Calculated properties

Sc2CF (R-3m) | PBEsol | bulk modulus: 107 GPa
AuBiTe3 (R3m) | r²SCAN+D4 | shear modulus: 17 GPa | Young's modulus: 46 GPa
Nb3ZrN4 (P-6m2) | r²SCAN | energy of formation: -1.36 eV/atom
CoVSi (F-43m), temperature: 300, bands: hse06, carriers: holes, doping: 19 | phonons at Γ and the response to a field (r²SCAN) | static permittivity, as AMSET was given it: 39.4 | polar phonon's effective energy: 50 meV
BiMgNa (P4/nmm), temperature: 900, bands: hse06, carriers: holes, doping: 19 | strained cells' levels (r²SCAN, without spin-orbit coupling) | holes' deformation potential: 3.2 eV
BST 50/50 (R3m), (11-23) surface | r²SCAN+rVV10 | surface energy: 1.35 J/m2
yttrium chromate(VI) (C222) | HSE06 | computed least direct gap: 3.67 eV
NbBi3O7 (P-1) | r²SCANh | net moment: 0.00 μB/atom
NbTiC2 (R-3m), spin-orbit: if heavy | r²SCAN | phonon-limited resistivity at 300 K along the best direction in r2SCAN, with any correction for spin-orbit coupling: 18.11 μΩ cm | ratio of the highest to the lowest resistivity by direction in r2SCAN, with any correction for spin-orbit coupling: 1.06 | phonon-limited resistivity at 77 K by Ziman's formula in r2SCAN, with any correction for spin-orbit coupling: 1.41 μΩ cm | rise of the phonon-limited resistivity with temperature at 300 K: 0.465 % per K | Drude lifetime of the electrons at 300 K in r2SCAN, with any correction for spin-orbit coupling: 7.4 fs | plasma energy in r2SCAN, with any correction for spin-orbit coupling: 5.92 eV
BeKH3 (P63/mmc) | r²SCAN | volume: 10.6 Å³/atom; vs experiment: BeKH3 (P21/c): volume 16.82 Å³/atom (diffraction)
V3ON (R-3), (11-23) surface | r²SCAN | surface energy: 1.64 J/m2
Ta5Ti3Bi3Ca5O28 (P1) | r²SCAN | shear modulus: 89 GPa | Young's modulus: 223 GPa
AgTe7 (C2), temperature: 600, bands: hse06, carriers: electrons, doping: 19 | strained cells' levels (r²SCAN, without spin-orbit coupling) | electrons' deformation potential: 2.0 eV
SnZnSe3 (P2221) | r²SCAN+rVV10 | density: 5.22 g/cm³ | cohesive energy: 3.21 eV/atom
3C-germanium carbide | r²SCAN | density: 5.90 g/cm³ | cohesive energy: 5.38 eV/atom
wurtzite HgSe (P63mc), no spin | HSE06+D3 | density: 8.22 g/cm³; vs experiment: HgSe (F-43m): density 8.25 g/cm³ (300 K)
pyrochlore yttrium dititanate | r²SCAN+rVV10 | density: 5.01 g/cm³ | cohesive energy: 7.21 eV/atom; vs experiment: density 5.03 g/cm³ (pyrochlore, directly measured density)
TiSc11O16 (I4/mmm) | r²SCAN | contrast of the reflectance between polarisations at 633 nm: 4 points | mean ε2 of the transitions between bands from 800 to 2500 nm: 12.2 | mean absorption of a small sphere in water from 700 to 1350 nm: 24.8 μm² per μm³ | mean absorption of a small sphere in water from 400 to 700 nm: 27.7 μm² per μm³
Re4Mo3Al4NaO27 (Pmc21), (001) surface | r²SCAN | surface energy: 1.02 J/m2
Re2Cr3C4 (R3m), (0001) surface, spin polarisation off | r²SCAN | surface energy: 3.14 J/m2
Sc2(CHN2)(CH2O2N)(OH)2F2 (P1) | HSE06 | net moment: 0.00 μB/atom
beta-divanadium pentoxide | r²SCAN+rVV10 | density: 3.87 g/cm³ | energy above competing phases: 16 meV/atom | cohesive energy: 5.94 eV/atom; vs experiment: V2O5 (Pmmn): density 3.357 g/cm³, cohesive energy 5.6292 eV per atom (0 K)
PtGeTe (P213) | r²SCAN+rVV10 | density: 10.62 g/cm³ | energy above competing phases: 24 meV/atom
TlTmTe2 (R-3m) | r²SCAN+rVV10 | energy of formation: -1.20 eV/atom